Computed values

At the optPBE-vdW level, CaMg3La2 [P4/mmm] shows a resistivity times mean free path, ρλ (along c) of 24.37 10⁻¹⁶ Ω m².
According to N12-SX, Ge3Si2C [I-4m2] (at 5 GPa) (remark: doubtful) has a calculated smallest direct gap of 0.276 eV.
At the PBEsol level, CsAgH2I4 [I422] (on the lattice of CsKH2I4) shows a lowest optical phonon at the zone centre (negative if imaginary) of -74.51 cm⁻¹.
According to PET-OMAD-S (machine-learned potential), L21 YPd2Sn (at 2.5 GPa) has a volume of 18 Å³/atom. In the lab, YPd2Sn (Fm-3m) at ambient pressure shows a volume of 18.96 Å³/atom (diffraction).
At the optB86b-vdW level, B1 scandium monosulfide (-1.5% uniaxial strain along [001]) shows a density of states within about 0.2 eV of the Fermi level of 0.520 states/eV per atom, a mean Fermi velocity of 7.315 10⁵ m/s, an energy relative to the unstrained cell of 3.644 meV/atom and a uniaxial stress, positive in tension of -4.366 GPa.
At the OFR2 level, CaGa2SiP4 [I-42m] shows an energy of formation of -0.4 eV/atom.
According to HSE06, AgZn2Al [I-4m2] (remark: without LO-TO splitting) has a top optical phonon of 219 cm-1.
At the PBEsol level, Sr2BiCl [R-3m] (remark: without LO-TO splitting) shows a top optical phonon of 131 cm-1.
According to PET-OMAD-S (machine-learned potential), tetragonal tungsten(VI) oxide [P4/ncc] (+3% uniaxial strain along [110]) has an energy relative to the unstrained cell of 10.05 meV/atom and a uniaxial stress, positive in tension of 9.236 GPa.
According to WC, TaIrGe [F-43m] has a calculated band gap of 0.9 eV. Experimentally, it has a band gap of 1.64 eV (cubic half-Heusler (LiAlSi-type), ceramic, 300 K, UV-vis diffuse reflectance).
According to WC, Sb3Se2 [R-3m] (remark: without LO-TO splitting) has a top optical phonon of 177 cm-1.
At the PET-OMAD-S (machine-learned potential) level, SnPtS3Se [C2/m] shows a lowest optical phonon at the zone centre (negative if imaginary) of 64.19 cm⁻¹, a mean lattice thermal conductivity at 300 K of 10.29 W/(m K) and a mean lattice thermal conductivity at 300 K with a single isotope of each element of 10.53 W/(m K).
According to r2SCAN, ordered Mg0.5Cd0.5O [I-42d] has a hole mass (harmonic mean over directions) of 1.029 m_e and an energy relative to the R-3m structure of 49.38 meV/atom.
According to r2SCAN, LiAgMgSiSe3Te [P1] has a hole mass (harmonic mean over directions) of 0.945 m_e.
According to rev-vdW-DF2, TiNbSi2 [Immm] has an energy of formation of -0.4 eV/atom.
According to MACE-MPA-0 (machine-learned potential), ordered AgCa0.5Sr0.5Cl3 [R3] has an energy of formation of -1.7 eV/atom.